| Formula | Symmetry | observed | Theory | r2SCAN high-frequency relative permittivity |
|---|---|---|---|---|
| rhombohedral ordered GeTe0.875Se0.125 | R3m | - | DFT (r2SCAN) | 34.89 |
| alpha-bismuth triborate | C2 | electronic permittivity = 3.3 (monoclinic, single crystal, along c, 300 K, polarized IR reflectivity) | DFT (r2SCAN) | 3.31 |
| C4P2F12 | P21/c | - | DFT (r2SCAN) | 2.25 |
| orthorhombic Cd2GeAs4 | Pnma | - | DFT (r2SCAN) | 13.88 |
| cubic In27AsP26 | F-43m | - | DFT (r2SCAN) | 9.70 |
| cubic LiSr4B3N6 | Im-3m | - | DFT (r2SCAN) | 3.88 |
| wurtzite-stannite Cu2CdSiSe4 | - | - | DFT (r2SCAN) | 8.13 |
| monoclinic CuSi2P3 | Cc | - | DFT (r2SCAN) | 12.68 |
| tetragonal ordered Cd0.8Zn0.2Te | I-4 | - | DFT (r2SCAN) | 7.58 |
| Cu2CdSiTe2S2 | C2 | - | DFT (r2SCAN) | 8.74 |
| PbSb2O6-type calcium metaantimonate | P-31m | - | DFT (r2SCAN) | 3.37 |
| delafossite LaCuO2 | R-3m | - | DFT (r2SCAN) | 4.57 |
| rhombohedral Ba2Zr7O16 | R-3 | - | DFT (r2SCAN) | 4.60 |
| orthorhombic Mg2CdZn2Se5 | Imm2 | - | DFT (r2SCAN) | 5.43 |
| BaZrTeO6 | P-31c | - | DFT (r2SCAN) | 3.37 |
| monoclinic Ge3As2P | C2/m | - | DFT (r2SCAN) | 10.20 |
| behierite (tantalum borate) | - | - | DFT (r2SCAN) | 4.78 |
| RbAuSe | Cmcm | - | DFT (r2SCAN) | 4.58 |
| orthorhombic CsBi2CuS4 | Cmc2_1 | - | DFT (r2SCAN) | 9.58 |
| monoclinic magnesium tetraphosphide | P2_1/c | - | DFT (r2SCAN) | 9.12 |
| monoclinic Cd2Si2As3P | C2 | - | DFT (r2SCAN) | 10.89 |
| orthorhombic AgCd2InS4 | Pmn2_1 | - | DFT (r2SCAN) | 5.84 |
| tetragonal barium titanate | P4mm | electronic permittivity = 5.4 | DFT (r2SCAN) | 5.34 |
| monoclinic yttrium oxyorthogermanate | C2/c | - | DFT (r2SCAN) | 3.46 |
| orthorhombic NaTaWO6 | Imma | - | DFT (r2SCAN) | 4.49 |
| monoclinic BaScF5 | C2/c | - | DFT (r2SCAN) | 2.59 |
| tetragonal Sr3GeO5 | I4/mcm | - | DFT (r2SCAN) | 3.42 |
| tetragonal Ag2BeGeSe4 | I-4 | - | DFT (r2SCAN) | 8.04 |
| trigonal calcium magnesium nitride | P-3m1 | - | DFT (r2SCAN) | 5.16 |
| tetragonal CuIn3P2Te2 | P-4m2 | - | DFT (r2SCAN) | 11.34 |
| MgZn4O5 | Cmc21 | - | DFT (r2SCAN) | 3.90 |
| In7AlP8 | F-43m | - | DFT (r2SCAN) | 9.20 |